DFT results

## HfZrRh2As2 (space group P-4m2)
r2SCAN results
lowest optical phonon frequency at Γ (imaginary shown as negative): 128.2 cm^-1

## HgSnF6 (space group R-3)
PET-OMat-S (machine-learned potential) results
mean atomic volume: 17 Å3/atom

## LiHgSeI (space group R3m, #160)
mBJ results
remark: doubtful
orientationally averaged effective hole mass (harmonic average): 0.231 mₑ

## Cd2Be2STe3 (space group P3m1, #156)
r2SCAN+SOC results
electron effective mass: 0.21 mₑ

## L12 Ni3Sn (space group Pm-3m), +0.8% uniaxial strain along [001]
HISS results
lowest optical phonon frequency at Γ (imaginary shown as negative): 145.1 cm^-1

## In2Al3As3Bi2 (space group Imm2, #44), using the In2Al3As3Sb2 cell parameters
r2SCAN results
theoretical Eg^dir: 0.218 eV

## InGeO3 (space group P-31m)
HSE06 results
theoretical electronic band gap: 2.7 eV

## In3Ga5P2As6 (space group R3m, #160), under +1.2% shear between [1-100] and [0001]
r2SCANh results
theoretical electronic band gap: 0.8 eV

## AuNi2In (space group F222, #22)
SevenNet-0 (machine-learned potential) results
mean atomic volume: 15 Å3/atom

## Rb3TaS2Se2 (space group Fmm2, #42)
MN12-SX results
theoretical Eg^dir: 3.053 eV

## Tl4H4Te3Se (space group P1, #1)
r2SCAN+rVV10 results
remark: doubtful: it includes the strain energy of another functional's geometry
ΔHf: -0.1 eV/atom

## Cs2AgI (space group P4/mmm, #123)
HSE06 results
theoretical Eg^dir: 1.873 eV

## zinc-blende ZnS, (110) biaxial strain, ε = +1.6%
r2SCAN results
remark: without LO-TO splitting
highest optical phonon frequency at Γ: 266 cm^-1
expt.: unstrained ZnS (F-43m): highest zone-centre phonon = 277 cm⁻¹ (Raman scattering at room temperature)

## AlZr2Ti (space group P4/mmm, #123)
PET-MAD-S 1.6 (machine-learned potential) results
remark: without LO-TO splitting
highest optical phonon frequency at Γ: 272 cm^-1

## NaLi2SbBr6 (space group R-3, #148)
r2SCAN+D3(BJ)-ATM results
lowest optical phonon frequency at Γ (imaginary shown as negative): 51.67 cm^-1
average high-frequency dielectric constant: 3.763
long-wavelength index of refraction (isotropic average): 1.940
double refraction (ne − no): -0.178

## Sr3Ti2ZrO9 (space group P-3m1, #164), (0001) biaxial strain, ε = +2.4%
r2SCAN results
a: 5.766 Å
c-axis lattice parameter: 6.806 Å
volumetric mass density: 5.032 g cm⁻³
nearest-neighbor distance averaged over all atoms: 2.143 Å
shortest Ti nearest-neighbour distance: 1.962 Å
distance from titanium to the furthest atom in its first coordination sphere: 1.996 Å